rhodium (R-3m) by HSE06 => density of states within about 0.2 eV of the Fermi energy 1.038 states/eV per atom, mean Fermi velocity ⟨vF⟩ 5.925 10⁵ m/s
Nb2Pd (P4/nmm) by vdW-DF-cx => density of states within about 0.2 eV of the Fermi energy 0.829 states/eV per atom
RhAgCu4 (P4/mmm) by r²SCAN => density of states within about 0.2 eV of the Fermi energy 0.648 states/eV per atom, Drude ħω_p (rms average over x, y and z) 5.632 eV, ωp (basal plane) 6.059 eV, intraband plasma frequency ωp (E ∥ c) 4.661 eV, bulk resistivity × MFP, directional mean 8.988 10⁻¹⁶ Ω m², basal-plane resistivity scaling figure of merit (ρ0λ) 7.639 10⁻¹⁶ Ω m²
Ni3C (R-3c), -1.2% biaxial strain in the (0001) plane by PBEsol => density of states within about 0.2 eV of the Fermi energy 0.657 states/eV per atom, total energy per atom referenced to zero strain 2.674 meV atom⁻¹, mean biaxial stress (tension positive) -3.822 GPa
NbNi5 (Cmmm) by r2SCAN+rVV10 (remark: doubtful: the average over energy may be far from the value at the Fermi level itself, and can even change the other way) => density of states within about 0.2 eV of the Fermi energy 0.827 states/eV per atom
MgYAlSn2 (P3m1) by r²SCAN => density of states within about 0.2 eV of the Fermi energy 0.155 states/eV per atom
base-centered orthorhombic (BCO) NiTi, biaxially strained by -1% in the (001) plane by LDA => density of states within about 0.2 eV of the Fermi energy 0.737 states/eV per atom, mean Fermi velocity ⟨vF⟩ 2.069 10⁵ m/s
Al2LaInSi (I4mm) by HSE06 => density of states within about 0.2 eV of the Fermi energy 0.356 states/eV per atom
CdPdAu6 (I4/mmm), external pressure of 6 GPa by HSE06 => density of states within about 0.2 eV of the Fermi energy 0.270 states/eV per atom
YScPdPt (Amm2) by HSE06 => density of states within about 0.2 eV of the Fermi energy 0.504 states/eV per atom, mean Fermi velocity ⟨vF⟩ 5.212 10⁵ m/s
Ir2Ag3 (R-3m) by r2SCAN+rVV10 => density of states within about 0.2 eV of the Fermi energy 0.819 states/eV per atom
VRhSb (F-43m), external pressure of 2.5 GPa by TASK => density of states within about 0.2 eV of the Fermi energy 0.898 states/eV per atom, mean Fermi velocity ⟨vF⟩ 2.249 10⁵ m/s, electron spin polarization in an energy window around EF 71.62 %, highest spin moment of any atom 1.839 μB
alpha-titanium, shear strain of +3% between the [11-20] and [1-100] directions by WC => density of states within about 0.2 eV of the Fermi energy 1.194 states/eV per atom, mean Fermi velocity ⟨vF⟩ 2.612 10⁵ m/s
Sc2SbTe (R-3m) by rSCAN => density of states within about 0.2 eV of the Fermi energy 0.523 states/eV per atom, mean Fermi velocity ⟨vF⟩ 4.834 10⁵ m/s
delta-Al3Ni2 (P-3m1), -2% uniaxial strain along [11-20] by r2SCAN+rVV10 => density of states within about 0.2 eV of the Fermi energy 0.237 states/eV per atom
ZnNiSb2 (P-3m1), on the lattice of AuNiSb2 by HSE06 => density of states within about 0.2 eV of the Fermi energy 0.329 states/eV per atom, mean Fermi velocity ⟨vF⟩ 7.394 10⁵ m/s
CoNiAgIr (Pmm2), constrained to the CoNiAgCu lattice by PBEsol+SOC => density of states within about 0.2 eV of the Fermi energy 1.271 states/eV per atom, highest spin moment of any atom 1.620 μB, largest absolute orbital contribution to an atom's magnetic moment 0.066 μB
kotulskite (PdTe) (P63/mmc), +1% biaxial strain in the (0001) plane, other dimensions held by TPSS => density of states within about 0.2 eV of the Fermi energy 0.529 states/eV per atom, mean Fermi velocity ⟨vF⟩ 5.709 10⁵ m/s, total energy per atom referenced to zero strain 3.041 meV atom⁻¹, mean biaxial stress (tension positive) 2.273 GPa
Ge2Si2C (R3m), +1.2% biaxial strain in the (0001) plane by GFN1-xTB (tight binding) => density of states within about 0.2 eV of the Fermi energy 0.065 states/eV per atom, total energy per atom referenced to zero strain 2.792 meV atom⁻¹, mean biaxial stress (tension positive) 2.163 GPa
LaAu4In2 (I4/mmm) by WC+SOC => density of states within about 0.2 eV of the Fermi energy 0.328 states/eV per atom
TiWAl (P6_3/mmc) by r²SCAN => density of states within about 0.2 eV of the Fermi energy 0.492 states/eV per atom, Drude ħω_p (rms average over x, y and z) 4.059 eV, ωp (basal plane) 4.394 eV, intraband plasma frequency ωp (E ∥ c) 3.289 eV, bulk resistivity × MFP, directional mean 14.55 10⁻¹⁶ Ω m², basal-plane resistivity scaling figure of merit (ρ0λ) 12.92 10⁻¹⁶ Ω m²
HfPtS3Te (P3m1) by rVV10 => density of states within about 0.2 eV of the Fermi energy 0.204 states/eV per atom, Voigt–Reuss–Hill shear modulus 22.07 GPa, Hill Young's modulus EH 56.11 GPa, C11 119.5 GPa, C12 32.34 GPa, C13 18.69 GPa
Pt8NiPd (P4/m), +1.6% (001) biaxial strain, out-of-plane dimension fixed by PBEsol => density of states within about 0.2 eV of the Fermi energy 1.749 states/eV per atom, electron spin polarization in an energy window around EF -17.59 %, highest spin moment of any atom 0.746 μB, total energy per atom referenced to zero strain 12.83 meV atom⁻¹, mean biaxial stress (tension positive) 8.317 GPa
LaYSiSe (R3m) by LAK => density of states within about 0.2 eV of the Fermi energy 0.156 states/eV per atom, mean Fermi velocity ⟨vF⟩ 3.749 10⁵ m/s
titanium trialuminide (Pmmm) by HISS => density of states within about 0.2 eV of the Fermi energy 0.339 states/eV per atom
TiV3CN3 (Pm-3m) by HSEsol => density of states within about 0.2 eV of the Fermi energy 0.518 states/eV per atom
L12 FePt3 (Pm-3m), +1.5% uniaxial strain along [110] by mBEEF (remark: not the ground state) => density of states within about 0.2 eV of the Fermi energy 0.838 states/eV per atom, mean Fermi velocity ⟨vF⟩ 4.082 10⁵ m/s, electron spin polarization in an energy window around EF -21.42 %, highest spin moment of any atom 3.497 μB, total energy per atom referenced to zero strain 2.346 meV atom⁻¹, σ_uniaxial (tensile > 0) 3.396 GPa; vs measured: unstrained FePt3 (Pm-3m): ordered moment = 3.3 μB (for Fe, neutron diffraction)
L12 TiCo3 (Pm-3m), +1.5% (001) biaxial strain, out-of-plane dimension fixed by AM05+SOC => density of states within about 0.2 eV of the Fermi energy 1.202 states/eV per atom, highest spin moment of any atom 1.119 μB, largest absolute orbital contribution to an atom's magnetic moment 0.062 μB
TaW2Nb (C2/m) by HISS => density of states within about 0.2 eV of the Fermi energy 0.660 states/eV per atom, mean Fermi velocity ⟨vF⟩ 6.698 10⁵ m/s
YRu2P2 (I4/mmm) by r2SCAN-L => density of states within about 0.2 eV of the Fermi energy 0.382 states/eV per atom
ZrGaAl2 (I4/mmm) by SCAN => density of states within about 0.2 eV of the Fermi energy 0.299 states/eV per atom, mean Fermi velocity ⟨vF⟩ 7.000 10⁵ m/s
PtIr2Cu3 (P-6m2), +2.25% biaxial strain in the (0001) plane by HSE03 => density of states within about 0.2 eV of the Fermi energy 0.755 states/eV per atom, mean biaxial stress (tension positive) 10.41 GPa